Calculated properties

- HfTi2Al2, (100)-oriented slab, thickness ≈ 7 Å, indices referred to the ordered cell, In substituted for the outermost Al: HSE calculated band gap 0.0 eV
- SnZrS3 in Pnma: DFT-LDA calculated band gap 0.9 eV; vs experimental value: band gap = 1.16 eV (powder, optical measurement)